Computed values

compound; symmetry; case; functional; remark; result; lab value
Pd2Be; I4/mmm; -; DFT (r2SCAN); -; net moment 0.0 μB/atom; -
melilite-type Ca2ZnSi2O7; -; -; DFT (r2SCAN); -; "electronic permittivity 2.88; lowest optical vibration at Γ 54 cm⁻¹; highest vibration at Γ, with the longitudinal shift 1091 cm⁻¹"; -
AuCu3-type UGe3; -; -; DFT (r2SCAN); -; "largest atomic moment 1.79 μB; magnetisation 0.00 T; size of the spin polarisation at Fermi level 0.00 %; lead of parallel spins over the best other order -91 meV per magnetic atom"; -
cubic Cu2ZrSn; Fm-3m, cubic; -; DFT (r2SCAN); -; volume 16 Å³/atom; -
orthorhombic SiP; Cmc2_1, orthorhombic; -; hybrid DFT (HSE06); -; calculated least direct gap 1.97 eV; band gap = 1.71 eV
hexagonal YHf3N4; P6_3/mmc, hexagonal; C_i; DFT (r2SCAN); with one N atom pushed out of its site; "binding energy of one added C atom -3.50 eV; volume that one added C atom takes up 11.5 Å³"; -
trigonal Zr3AsTe3; P3m1, trigonal; -; r2SCAN+rVV10; -; energy of formation -1.1 eV/atom; -
Ti3B2; P4/mbm; (310) surface; DFT (r2SCAN); -; surface energy 2.8 J/m2; -
RbYBr4; C2/c; -; hybrid DFT (HSE06); -; calculated band gap 5.2 eV; -
orthorhombic perovskite SrZrO3; Pnma, orthorhombic; -; hybrid DFT (HSE06); -; calculated band gap 5.3 eV; -
double perovskite Nd2NiRuO6; -; -; DFT (r2SCAN); -; "shear modulus 68 GPa; Young's modulus 182 GPa"; -
La3IrCu5; P-6m2; -; DFT (r2SCAN); -; net moment 0.0 μB/atom; -
Mn2GeI6; P-31m; -; r2SCAN+U+rVV10; -; net moment 0.0 μB/atom; -
DyFe2SiC; Cmcm; -; DFT (r2SCAN); -; energy of formation -0.5 eV/atom; -
YCuGe; P63/mmc; (10-12) surface; DFT (r2SCAN); -; surface energy 1.3 J/m2; -
AuPO4; C2/c; -; r2SCAN+rVV10; -; volume 13 Å³/atom; -
monoclinic Er2WO6; P2/c, monoclinic; -; DFT (r2SCAN); 4f levels left out; calculated band gap 3.8 eV; -
tetragonal Ba3Nb2S7; I4/mmm, tetragonal; -; r2SCAN+rVV10; -; net moment 0.0 μB/atom; -
triclinic SrAgHf7O16; P1, triclinic; -; DFT (r2SCAN); -; "shear modulus 84 GPa; Young's modulus 214 GPa"; -
cubic Ce3TlO; Pm-3m, cubic; -; r2SCAN+rVV10; -; volume 24 Å³/atom; -
orthorhombic MgZn2Te2S(312) slab; Imm2, orthorhombic; -; r2SCAN+rVV10; -; surface energy 0.5 J/m2; -
trigonal BaPdTeO6; P312, trigonal; -; DD-r2SCANH with spin-orbit coupling; -; excess of the least direct gap over the band gap by DD-r2SCANH 0.00 eV; -
monoclinic Ti2VO5; Cc, monoclinic; -; r2SCAN+U; -; net moment 0.0 μB/atom; -
Nb2GaC MAX phase; -; -; r2SCAN, quasi-harmonic to first order; -; "mean linear thermal expansion at 300 K by r2SCAN 6.9 10⁻⁶/K; mean linear thermal expansion from 300 to 1000 K by r2SCAN 7.7 10⁻⁶/K; mean Grüneisen parameter at 300 K by r2SCAN 1.58; thermal pressure coefficient at 300 K by r2SCAN 3.79 MPa/K"; -
NaPrTe2; Fd-3m; -; DD-r2SCANH; 4f levels left out; excess of the least direct gap over the band gap by DD-r2SCANH 0.00 eV; -
Li2ZnGeS4; Pc; -; DFT (r2SCAN); -; electronic permittivity by r2SCAN 4.58; -
orthorhombic Ag2SnTe2Se(100) slab; Cmc2_1, orthorhombic; -; HSE06, as a correction to r2SCAN+rVV10; -; "ionisation energy by HSE06 5.30 eV; electron affinity by HSE06 4.77 eV"; -
CaZn15Si8O40; P1; -; DFT (r2SCAN); -; volume 14 Å³/atom; -
orthorhombic Ti2ZnN; Cmcm, orthorhombic; -; RPBE; −1.41 eV on another face; adsorption energy of OH by RPBE -0.737 eV; -
orthorhombic ThNi3B(121) slab; Imma, orthorhombic; no spin; r2SCAN+rVV10; -; surface energy 2.1 J/m2; -
La2C2Cl; C2/c; -; r2SCAN+rVV10; -; net moment 0.0 μB/atom; -
ZrGe; Pnma; (001) surface; DFT (r2SCAN); -; adsorption energy of whole H2 in r2SCAN -0.36 eV; -